Simulation summary

Formula, Symmetry, System, lab value, Method, Calculated energy band gap [eV]
Sn2Cu3Ni3, "R3m, No. 160", 4.5 GPa, -, LDA (VWN), 0.0
ScGaAl2N4, P3m1, +1.5% biaxial strain in the (0001) plane, -, GW (G₀W₀@PBEsol), 4.3
AsSbCl3I3, "P3, No. 143", -, -, r2SCAN+D3(BJ), 2.7
HfTeO2, -, 2D sheet, -, DFT (PBE), 0.0
hcp Mg, P63/mmc, -, "band gap 0 eV (a metal, no gap)", PW91, 0.0
CuCo2Ni, Pmm2, +1.12% shear strain between [100] and [001], -, DFT (PBEsol), 0.0
gamma-Ge3N4, Fd-3m, -, -, DFT (LDA), 1.9
SnWNi2, "Fm-3m, No. 225", in the Ni2MnSn lattice, -, DFT (PBEsol), 0.0
Ba2HfPbO6, P4/mmm, -, -, HSEsol, 1.2
zinc-blende AlAs, F-43m, at 3 GPa, AlAs (F-43m) at ambient pressure: band gap 2.16 eV (298 K), hybrid DFT (HSE06), 2.1
SnSSe, Pc, -, "SnSSe (alloy, P-3m1): band gap 1.59 eV (nanostructure, diffuse reflectance)", hybrid DFT (HSE06), 2.4
TaFeO2Se2, "P2/m, No. 10", "+1.5% strain along [001], no Poisson relaxation", -, AM05, 0.0